How well do first-principles methods describe zinc-blende GaP?

Pressure slope of the gap
- experiment: -14 meV/GPa
- experiment: -11.1 meV/GPa (zincblende, 300 K)
- experiment: -11 meV/GPa (conduction minimum at X)
- calculated, DFT (r2SCAN): -18.9 meV/GPa

Melting point
- experiment: 1467 °C, or 1740 K (zincblende, under 35 atm vapour pressure)
- experiment: 1457 °C, or 1730 K (cubic)
- calculated, DFT (r2SCAN): 1752 K

Poisson's ratio
- experiment: 0.244 (isotropic average of measured elastic constants)
- calculated, optB88-vdW: 0.227
- calculated, PBE0: 0.231
- calculated, hybrid DFT (HSE06): 0.23
- calculated, r²SCAN+D4: 0.234
- calculated, DFT (r2SCAN): 0.236
- calculated, DFT-LDA: 0.241
- calculated, MACE-MPA-0+D3(BJ) (machine-learned potential): 0.295
- calculated, MS2: 0.229
- calculated, optB86b-vdW: 0.235
- calculated, HSE06+D3: 0.242
- calculated, DFT (PBE): 0.227
- calculated, rVV10: 0.226
- calculated, WC: 0.238
- calculated, DFT (PBEsol): 0.241